DFT results

We ran r2SCAN+rVV10 on Sr2CoH5 (I4mm, #107) and found that its computed energy band gap is 0.43 eV.

We ran HSE06 on HoO(OH) (R3m, #160) (remark: 4f levels left out) and found that its computed energy band gap is 6.26 eV.

When Li2HfTeO6 (R3, #146) is calculated with HSE06, the computed energy band gap is 5.15 eV. Measurements on Li2HfTeO6 (R3) find a band gap of 3.98 eV (powder).

When RbZn4SbAs2 (R-3m, #166) is calculated with HSE06, the computed energy band gap is 0.42 eV.

When K3ThF7 (P4/mbm, #127) is calculated with r2SCAN, the computed energy band gap is 5.18 eV.

We ran PBE0 on CsClO4 (I41/amd) and found that its computed energy band gap is 8.39 eV.

We ran HSE06 on PbBiO2Cl (Cmcm) and found that its computed energy band gap is 3.08 eV. Measurements on it find an optical gap of 2.45 eV (at an unstated temperature, by diffuse reflectance, on a powder).

When BaSr3S4 (I4/mmm) is calculated with r2SCAN, the computed energy band gap is 2.78 eV.

When K4ZnP2 (R-3m, #166) is calculated with r2SCAN, the computed energy band gap is 1.36 eV.

When AuTaCl7 (P1, #1) is calculated with HSE06, the computed energy band gap is 2.26 eV.

When Cs3SrBr5 (C2/c, #15) is calculated with r2SCAN+rVV10, the computed energy band gap is 4.81 eV.

We ran r2SCAN on LiCuS (Fddd) and found that its computed energy band gap is 1.72 eV. Experimentally, LiCuS (phase not stated) has an optical gap of 2.5 eV (forbidden direct transition assumed, sputtered film, optical transmission and reflection).

We ran r2SCAN on Al4CO4 (I-4, #82) and found that its computed energy band gap is 3.75 eV.

When Na3PO4 (Fm-3m, #225) is calculated with HSE06, the computed energy band gap is 3.48 eV.

We ran HSE06 on TlInTe2 (I-42d) and found that its computed energy band gap is 1.86 eV. In the lab, TlInTe2 (I4/mcm) shows a band gap of 0.86 eV (indirect).

We ran r2SCAN on Mn3Co2ZnSb3 (Imm2, #44) and found that its computed energy band gap is 0.00 eV.